Calculated properties

formula	symmetry	system	functional	remark	highest optical phonon frequency at Γ [cm⁻¹]	lab value
CsRbLi$_{4}$I$_{6}$	No. 12	-	PBEsol	without LO-TO splitting	296	-
Ag4CuAu3As4	I-42m	-	MACE-MPA-0 (machine-learned potential)	without LO-TO splitting	160	-
In6P2AsSb3	P3m1	-	r²SCAN	without LO-TO splitting	309	-
MnPtCu$_{2}$	No. 139	uniaxial ε_[110] = +4.5%, ε$_{⊥}$ = 0	PET-OMat-S (machine-learned potential)	without LO-TO splitting	206	-
LiGaC	F-43m	-	PET-OMat-S (machine-learned potential)	without LO-TO splitting	516	-
NiIn$_{2}$	No. 225	-	PBEsol	without LO-TO splitting	182	-
V4SiTe8	F-43m	-	PBEsol	without LO-TO splitting	324	-
CaY2Pt2Au	I4mm	-	r²SCAN	without LO-TO splitting	208	-
VSi	P213	-	HSE12s	without LO-TO splitting	484	-
InPO$_{4}$	No. 216	-	LDA	without LO-TO splitting	1130	-
Ag$_{2}$InGaS$_{4}$	No. 82	-	r²SCAN	without LO-TO splitting	343	-
TaO	No. 166	at a pressure of 8 GPa	HSE06	without LO-TO splitting	408	-
MgPb$_{2}$SnS$_{4}$	No. 10	[100] axis strained uniaxially by +2.4%	PBEsol	without LO-TO splitting	242	-
hexagonal Ti$_{3}$Sn	-	-	r²SCAN	without LO-TO splitting	272	-
CoPdNi$_{2}$In	No. 156	-	PET-OMat-S (machine-learned potential)	without LO-TO splitting	267	-
SrLa$_{2}$Cu	No. 99	-	SG4	without LO-TO splitting	119	-
RbRhF$_{6}$	No. 166	-	PET-OMat-S (machine-learned potential)	without LO-TO splitting	611	-
TaSi$_{2}$	No. 63	in the unit cell of ZrSi$_{2}$	MACE-MPA-0 (machine-learned potential)	without LO-TO splitting	271	-
In$_{3}$AlNAs$_{3}$	No. 8	-	r²SCAN	without LO-TO splitting	606	-
Al$_{2}$O$_{3}$	No. 194	at a pressure of 8 GPa	PBEsol	without LO-TO splitting	883	Al2O3 (corundum, R-3c) at ambient pressure: highest zone-centre phonon 751 cm⁻¹ (ceramic, Raman backscattering)
ottemannite (Sn$_{2}$S$_{3}$)	No. 62	[010] axis strained uniaxially by +1.5%	HSE06	without LO-TO splitting	326	-
BSi$_{2}$As	No. 122	biaxial ε$_{∥}$ = -0.5%, (100) plane	LDA	without LO-TO splitting	760	-
TaPt$_{3}$	No. 221	-	HSE06	without LO-TO splitting	159	-
Pb$_{2}$ZnSSe$_{2}$	No. 44	-	PBEsol	without LO-TO splitting	198	-
VGeO$_{4}$	No. 82	[001] axis strained uniaxially by -2%	HISS	without LO-TO splitting	1024	-
Cu$_{2}$CdI$_{4}$	No. 121	-	LDA	without LO-TO splitting	161	-
Zr$_{3}$Co$_{4}$Ge$_{4}$	No. 71	biaxial ε$_{∥}$ = -1.6%, (001) plane	PBEsol	without LO-TO splitting	323	-
Al$_{3}$In$_{2}$As$_{5}$	No. 44	-	PET-MAD-S 1.6 (machine-learned potential)	without LO-TO splitting	352	-
AlSiTe$_{3}$	No. 12	biaxial ε$_{∥}$ = +0.5%, (001) plane	rVV10	without LO-TO splitting	467	-
In$_{3}$Ga$_{2}$P$_{2}$Sb$_{3}$	No. 5	biaxial ε$_{∥}$ = +0.8%, (010) plane	PBEsol	without LO-TO splitting	327	-
BaAg$_{2}$TiF$_{8}$	No. 10	biaxial ε$_{∥}$ = +0.75%, (100) plane	PBEsol	without LO-TO splitting	576	-
PbTe	No. 194	-	PBEsol	without LO-TO splitting	106	PbTe (rocksalt, Fm-3m): highest zone-centre phonon 31.46 cm⁻¹ (296 K, inelastic neutron scattering)